First-principles data

jadeite (NaAlSi2O6) in C2/c; r2SCAN meta-GGA; atomic volume: 10.1 A^3/atom; vs experiment: volume = 10.04 Å³/atom (232 K, diffraction)
tetragonal Sn₂Te₅Y₅ in #139; DFT (PBEsol); atomic volume: 28.3 A^3/atom
monoclinic Cu₂Ge₃O₈ in #12; r2SCAN+U; atomic volume: 10.3 A^3/atom
tetragonal Au₆LuSb₈Sc₅ in #82; r2SCAN+rVV10; atomic volume: 22.2 A^3/atom
rhombohedral BiLiO₃ in #148; r2SCAN meta-GGA; atomic volume: 12.5 A^3/atom
V2BC in Cmcm; r2SCAN meta-GGA; atomic volume: 9.1 A^3/atom
cubic Co₃Mn in #225; r2SCAN meta-GGA; atomic volume: 11.5 A^3/atom
rhombohedral Ba₇O₂₁TiZr₆ in #148; r2SCAN meta-GGA; atomic volume: 14.6 A^3/atom
NaIrSe2 in P-3m1; r2SCAN+rVV10; atomic volume: 20.2 A^3/atom
trigonal BaMgSb₂Zn in #156; r2SCAN meta-GGA; atomic volume: 30.8 A^3/atom
orthorhombic AgInMg₂S₄ in #65; r2SCAN meta-GGA; atomic volume: 18.9 A^3/atom
Ca2Pt9Ga8 in R-3m; r2SCAN meta-GGA; atomic volume: 16.9 A^3/atom
trigonal Co₂Hf₃Mg₂Ni₄Sb₆Ti in #156; r2SCAN meta-GGA; atomic volume: 18.2 A^3/atom
monoclinic Cu₂NiO₄Si in #10; r2SCAN+U; atomic volume: 10.1 A^3/atom
rhombohedral Cr₃FeO₆ in #146; r2SCAN+U; atomic volume: 9.8 A^3/atom
tetragonal AlBa₃O₄ in #140; r2SCAN meta-GGA; atomic volume: 18.6 A^3/atom
cubic Al₃Ga₄Ge₁₃In₃Sr₄ in #218; r2SCAN meta-GGA; atomic volume: 23.6 A^3/atom
rhombohedral NaO₆PbSbSn in #146; r2SCAN+rVV10; atomic volume: 12.5 A^3/atom
tetragonal OZn in #136; r2SCAN+rVV10; atomic volume: 12.2 A^3/atom; vs experiment: OZn (P63mc): volume = 11.80 Å³/atom (diffraction)
tetragonal AcKS₂ in #141; r2SCAN+rVV10; atomic volume: 29.8 A^3/atom
BaSrCuO3 in Imm2; r2SCAN+U; atomic volume: 15.8 A^3/atom
Si2Te3 in R-3m; r2SCAN+D4; atomic volume: 26.3 A^3/atom
orthorhombic FeO₈Pt₂Sb in #71; r2SCAN+U; atomic volume: 11.0 A^3/atom
CuPd2O3 in Cccm; r2SCAN+U; atomic volume: 11.9 A^3/atom
Ta2CS2 in R-3m; DFT-LDA; atomic volume: 15.1 A^3/atom
In5GaO8 in F-43m; r2SCAN+rVV10; atomic volume: 13.4 A^3/atom
orthorhombic MoO₄W in #65; r2SCAN+U; atomic volume: 11.8 A^3/atom
cubic AcGaO₃ in #221; r2SCAN meta-GGA; atomic volume: 12.3 A^3/atom
tetragonal Co₃CuFe₈ in #123; r2SCAN meta-GGA; atomic volume: 11.5 A^3/atom
tetragonal Al₂GeMo₂Si in #99; r2SCAN meta-GGA; atomic volume: 14.7 A^3/atom
monoclinic La₂O₇Ti₂; r2SCANh; atomic volume: 12.7 A^3/atom; vs experiment: volume = 12.65 Å³/atom (diffraction)
tetragonal Br₂C₃Li₆ in #139; HSE06 hybrid DFT; atomic volume: 15.2 A^3/atom